Calculated properties

Calculations on rhombohedral ordered Mg₀.₅Cd₀.₅Se [R3m] with PET-OMat-S (machine-learned potential) yield an orientation-averaged phonon thermal conductivity at 300 K of 7.834 W/(m·K), a basal-plane (⊥ c) lattice thermal conductivity at T = 300 K of 8.311 W/(m·K), a κL along the c axis at 300 K of 6.879 W/(m·K) and a mean phonon thermal conductivity κph at 300 K, excluding phonon-isotope scattering of 8.108 W/(m·K).
With PET-OMat-S (machine-learned potential), we obtain for SnSi7 [I-42m] (at 2 GPa) an orientation-averaged phonon thermal conductivity at 300 K of 37.20 W/(m·K), a basal-plane (⊥ c) lattice thermal conductivity at T = 300 K of 39.52 W/(m·K), a κL along the c axis at 300 K of 32.55 W/(m·K) and a mean phonon thermal conductivity κph at 300 K, excluding phonon-isotope scattering of 40.33 W/(m·K).
Calculations on zinc-blende AlAs [F-43m] (-1.5% biaxial strain in the (001) plane) with PET-OMat-S (machine-learned potential) yield an orientation-averaged phonon thermal conductivity at 300 K of 73.23 W/(m·K), a basal-plane (⊥ c) lattice thermal conductivity at T = 300 K of 71.47 W/(m·K), a κL along the c axis at 300 K of 76.75 W/(m·K) and a mean phonon thermal conductivity κph at 300 K, excluding phonon-isotope scattering of 73.23 W/(m·K). Measurements on unstrained AlAs (F-43m) find a thermal conductivity of 0.8 W/(cm K), or 80 W/(m K) (300 K), a thermal conductivity of 91 W/(m K) (300 K, handbook value) and a thermal conductivity of 84 W/(m K) (bulk, approximate value).
With PET-MAD-S 1.6 (machine-learned potential), we obtain for Ga2AlP2Sb [P3m1] (at 1.5 GPa) an orientation-averaged phonon thermal conductivity at 300 K of 22.49 W/(m·K), a basal-plane (⊥ c) lattice thermal conductivity at T = 300 K of 26.45 W/(m·K), a κL along the c axis at 300 K of 14.57 W/(m·K) and a mean phonon thermal conductivity κph at 300 K, excluding phonon-isotope scattering of 22.94 W/(m·K).